Simulation summary

orthorhombic Al3BAs2P2 in #42 by r2SCAN meta-GGA => volume 19 Å^3/atom
perovskite Ti3AlC by LAK => volume 15 Å^3/atom
hexagonal TiNiSi in #186 by HSE06 hybrid DFT => volume 13 Å^3/atom [experiment: TiNiSi (Pnma): volume 13.19 Å³/atom (diffraction)]
tetragonal LiAgB2S4 in #82 by PET-OMat-S+D3(BJ) (machine-learned potential) => volume 15 Å^3/atom